First-principles data

## LiZn4P3 (I-4m2)
r²SCAN+rVV10 results
V/N: 18.0 Å³ per atom

## MgCrP2O7 (P2)
r²SCAN+U results
maximum magnetic moment on an individual atom: 3.01 Bohr magnetons
magnetization: 0.00 T
energy by which FM order is favored over the best competing order: -8 meV per magnetic atom

## lithium tin selenide Li2SnSe3 (No. 44)
DD-RSH-CAM with spin-orbit coupling results
calculated Eg^dir − Eg (DD-RSH-CAM): 0.00 eV

## strontium gold silicide SrAu2Si2 (No. 139)
DFT (r2SCAN) results
V/N: 19.9 Å³ per atom
measured: volume = 19.36 Å³/atom (diffraction)

## marcasite FeS2 (Pnnm)
hybrid DFT (HSE06) results
calculated minimum direct energy gap: 2.92 eV

## MnCrO4 (manganese(II) chromate) (No. 113)
r²SCAN+U results
D_calc: 5.06 g/cc
density of states at the Fermi energy: 0.042 per eV per atom

## neptunium phosphide Np2P (No. 164)
DFT-PBE results
calculated band gap: 0.00 eV

## vanadium carbide V5C4 (No. 87)
DFT-PBEsol results
magnetization M: 0.00 Bohr magnetons per atom

## CsAgUSCl4 (No. 46)
the learned potential PET-OMATPES, at its own relaxed structure and not DFT's results
volume after relaxation with a machine-learning potential only: 27.76 Å³ per atom
formation energy after relaxation with a machine-learned potential only: -1.762 eV per atom
ML-predicted energy above hull at the ML-relaxed geometry: 75 meV atom⁻¹

## Ta3SBr7 (No. 8)
an optimally tuned hybrid with spin-orbit coupling results
calculated band gap: 1.75 eV

## MnF3 (P312)
r²SCAN+U results
formation energy from the elements: -2.74 eV per atom
measured: MnF3 (C2/c): formation enthalpy = -1071.1 kJ/mol (298 K)

## Zr6NiTe2 (P-62m)
DFT-PBE results
V/N: 21.4 Å³ per atom